DFT results

At the DFT (PBEsol) level, Fe7Pt (P4/mmm, #123) (remark: doubtful) shows a n at 589 nm of 3.188, an extinction coefficient k at 589 nm of 3.683 and an extinction coefficient k at 193 nm of 1.996.

According to MACE-MPA-0 (machine-learned potential), Ni2CoCuSn4 (P-3m1, #164) has a cell volume per atom of 17.8 Å3/atom.

In experiments on UIr3 (Pm-3m), the volume is 16.45 Å³/atom (diffraction). At the PET-OMat-S (machine-learned potential) level, AuCu3-type UIr3 shows a cell volume per atom of 16.6 Å3/atom.

According to MACE-MPA-0 (machine-learned potential), MoZr2N (Immm, #71) has a shear modulus (VRH average) of 61.57 GPa, a Young's modulus E in the Hill approximation of 164.6 GPa, a ν_H of 0.336, a speed of sound (longitudinal, polycrystalline) of 5.888 km s⁻¹, a polycrystalline transverse sound velocity of 2.923 km s⁻¹ and a Debye temperature Θ_D from the average sound velocity of 381.0 K.

At the PET-OMat-S (machine-learned potential) level, CaPt3B (P4mm) shows a frequency of the lowest Γ-point optical mode (negative values denote imaginary frequencies) of 85.57 cm-1.

According to rVV10, Ru2CoPt4Cu (P4/mmm) has a bulk modulus B_0 of 217 GPa.

According to MS-PBEl, TiSn2NbSe3S5 (Pm, #6) (remark: doubtful: it includes the strain energy of another functional's geometry) has an E_form of -0.63 eV per atom.

As measured, YLiO2 (phase not stated) has a density of 4.12 g/cm³. At the DFT (PBEsol) level, YLiO2 (P63/mmc, #194) shows a ρ_calc of 3.581 g/cc, an average nearest-neighbor distance ⟨d_NN⟩ of 1.902 Å, an a-axis lattice constant of 3.451 Å, a length of lattice vector c of 11.50 Å and a mean distance d_avg of the 2 nearest atoms from the Li site of 1.777 Å.

According to SevenNet-l3i5 (machine-learned potential), Sc2CdGa2 (P4/mbm) has a frequency of the lowest Γ-point optical mode (negative values denote imaginary frequencies) of 58.90 cm-1.

At the PET-OMat-S (machine-learned potential) level, NpSn3 (Pm-3m, #221) (+3% biaxial strain in the (001) plane) shows an elastic strain energy of 5.105 meV per atom and a mean biaxial stress (tension positive) of 1.531 GPa.

At the PBEsol+U level, NaCoRhF6 (P312, #149) (on the lattice of AgCoRhF6) (remark: doubtful) shows a computed energy gap of 1.75 eV.

According to SevenNet-0+D3(BJ) (machine-learned potential), RbAg3S2 (C2/m, #12) has an E_form of -0.43 eV per atom.

At the r2SCAN meta-GGA level, Ba2TlNbO6 (I4/m, #87) (remark: doubtful) shows a reciprocal of the direction-averaged inverse hole effective mass of 0.761 m_e.

According to r²SCAN+SOC, Sr4Rh2Au2CN (I4/mmm, #139) has a density of states within about 0.2 eV of the Fermi energy of 0.291 states/eV per atom.

At the DD-RSH-CAM level, C7H3ClN2O2 (P-1, #2) (+2.25% biaxial strain in the (001) plane) shows a computed min. direct gap of 5.878 eV.

At the r2SCAN meta-GGA level, inverse perovskite Ti3InN (-1% biaxial strain in the (001) plane) shows an elastic strain energy of -2.357 meV per atom and a mean biaxial stress (tension positive) of 0.536 GPa.